Computed values

C₁₈H₁₆N₄O₂ in P1̄, No. 2 by r²SCAN+D3(BJ) → atomic volume 8.9 Å^3/atom; vs experimental value: volume 9.82 Å³/atom (293 K, diffraction)
C₁₀H₁₄O₄Pt in P1̄, No. 2, (001) biaxial strain, ε = -2.4% by rVV10 → atomic volume 8.9 Å^3/atom; vs experimental value: unstrained C10H14O4Pt (P-1): volume 9.54 Å³/atom (200 K, diffraction)
Bi₂OS₂ in P4/nmm, No. 129, (001) biaxial strain, ε = -0.75% by rev-vdW-DF2 → atomic volume 21.8 Å^3/atom
Ta₃YO₉ in Pnma, No. 62 by r²SCAN → atomic volume 11.6 Å^3/atom
Pb₄CdSe₅ in I4/mmm, No. 139, (110) biaxial strain, ε = +2% by r²SCAN → atomic volume 29.5 Å^3/atom
SnAl₄SiSe₂ in I4̄, No. 82 by r²SCAN → atomic volume 25.1 Å^3/atom
In₂Ru₈NbSc₅ in P2/m, No. 10 by r²SCAN → atomic volume 16.2 Å^3/atom
Sn₂Pb₄SeTe₅ in P3m1, No. 156 by LDA → atomic volume 30.7 Å^3/atom
Zr3Ga4 in Immm by SevenNet-l3i5 (machine-learned potential) → atomic volume 18.9 Å^3/atom
BiSb₃P₄Te₄ in P1, No. 1 by r²SCAN+D3(BJ) → atomic volume 31.6 Å^3/atom
In₆P₄AsSb in P3m1, No. 156, pressure: 3 GPa by r²SCAN → atomic volume 26.5 Å^3/atom
RhRuZr₆ in I4/mmm, No. 139 by MS-PBEl → atomic volume 20.1 Å^3/atom
V₉O₁₇ in P1̄, No. 2, (001) biaxial strain, ε = +1.5% by r²SCAN → atomic volume 10.1 Å^3/atom; vs experimental value: unstrained V9O17 (P-1): volume 9.96 Å³/atom (diffraction)
Cu3AlTe4 in I-42m by r²SCAN → atomic volume 26.2 Å^3/atom
H₄MnO₂Cl₂ in C2/m, No. 12, ε_[001] = -1.5%, uniaxial by CHGNet 0.3.0 (machine-learned potential) (remark: not the ground state; doubtful: it relaxed to a cell whose proportions differ from the given one's by over 8%) → atomic volume 14.4 Å^3/atom; vs experimental value: unstrained H4MnO2Cl2 (C2/m): volume 13.22 Å³/atom (diffraction)
In₂Pd₃ in P3̄m1, No. 164 by r²SCAN → atomic volume 18.9 Å^3/atom
Cd₆BeTe₇ in R3, No. 146 by r²SCAN-L → atomic volume 33.3 Å^3/atom
CdZn4S3Te2 in Imm2 by GGA-PBEsol → atomic volume 23.6 Å^3/atom
C₄H₁₂Br₄FeP in F4̄3m, No. 216, pressure: 2 GPa by HSE06+D3 → atomic volume 13.3 Å^3/atom
LiPd2Zn in Fm-3m by HSEsol → atomic volume 13.1 Å^3/atom
SnNiRhLaSb in P4/nmm, No. 129, (100) biaxial strain, ε = -3% by BEEF-vdW → atomic volume 20.6 Å^3/atom
MnOF in P4₁2₁2, No. 92 by r²SCAN (remark: not the ground state) → atomic volume 10.7 Å^3/atom
Co₂RbSe₂ in I4/mmm, No. 139 by GGA-PBEsol → atomic volume 19.8 Å^3/atom
NdNiAl2 in Cmcm by PET-OMat-S (machine-learned potential) → atomic volume 19.1 Å^3/atom
MnScGe in Pnma, No. 62 by r²SCAN (remark: not the ground state) → atomic volume 17.6 Å^3/atom
CuCo in P3m1, No. 156 by EAM (force field) → atomic volume 11.5 Å^3/atom
In₃AuZr₄ in P4/mmm, No. 123 by optPBE-vdW → atomic volume 21.7 Å^3/atom
W₃Ta₂N₅ in Amm2, No. 38, pressure: 10 GPa by GGA-PBEsol → atomic volume 10.1 Å^3/atom
C₁₀H₈BCl₂N₂ in P1̄, No. 2 by r²SCAN+D3(BJ) → atomic volume 10.9 Å^3/atom; vs experimental value: volume 11.18 Å³/atom (100 K, diffraction)
NbTi₃C₂N₂ in R3̄m, No. 166 by PET-MAD-S 1.6 (machine-learned potential) → atomic volume 10.2 Å^3/atom
BiYSr₂O₂Te₃ in Cm, No. 8, (001) biaxial strain, ε = -2.4% by PET-MAD-S 1.6 (machine-learned potential) → atomic volume 27.1 Å^3/atom
SnAg₃ in Fm3̄m, No. 225 by SevenNet-l3i5 (machine-learned potential) → atomic volume 19.7 Å^3/atom; vs experimental value: SnAg3 (Pmmn): volume 18.49 Å³/atom (diffraction)